DFT-PBEsol run on CdZnTe2(010) slab in Cm, 4.4 Å thin film finished: EA = 3.20 eV
DFT-r2SCAN run on 3R-tungsten(IV) sulfide in R3m, freestanding sheet, 1L finished: EA = 3.82 eV
revPBE run on rock-salt calcium monotelluride(110) slab in Fm-3m, 15.6 Å thin film finished: EA = 2.79 eV; vs expt.: CaTe (Fm-3m): electron affinity 3.53 eV (temperature dependence of conductivity and thermionic emission)
HSE06@PBE run on rock-salt RbCl in Fm-3m, (001) surface, 6.7 Å film finished: EA = 1.05 eV; vs expt.: RbCl (Fm-3m): electron affinity 0.5 eV (film, photoelectric yield with synchrotron radiation)
r2SCAN+D3(BJ) run on MgSn5O6 in Pmm2, sheet, 2 layers (remark: doubtful) finished: EA = 3.64 eV
HSEsol run on Hf3TeSe2S3, freestanding sheet finished: EA = 4.91 eV
r2SCAN+rVV10 run on orthorhombic perovskite sodium magnesium trifluoride(001) slab, 5.4 Å thin film finished: EA = 1.68 eV
DFT-PBEsol run on chalcopyrite MgSiAs2 in I-42d, (110) surface, 8.4 Å film finished: EA = 4.35 eV
DFT-r2SCAN run on TaVO5(010) slab in P2_1/m, 9.3 Å thin film finished: EA = 5.21 eV
WC run on HgTe in P3221, (10-10) surface, 17.8 Å film finished: EA = 3.92 eV; vs expt.: HgTe (F-43m): electron affinity 5.5 eV
HSE06@PBE run on SnSSe in C2/m, freestanding sheet, 1L finished: EA = 4.99 eV
DFT-HSE06 run on InGaAlSb3 in P3m1, (11-20) surface, 6.6 Å film finished: EA = 4.54 eV
DFT-PBE run on ZnSnO3 in C2/m, (001) surface, 5.8 Å film finished: EA = 5.54 eV
DFT-PBEsol run on SnHfS3(010) slab in Pnma, 7.4 Å thin film finished: EA = 4.38 eV
DFT-r2SCAN run on beta-Ge3N4 in P63/m, (0001) surface, 4.7 Å film finished: EA = 5.72 eV
DFT-PBE run on ScCuTe2(11-20) slab in P3m1, 8.5 Å thin film finished: EA = 3.95 eV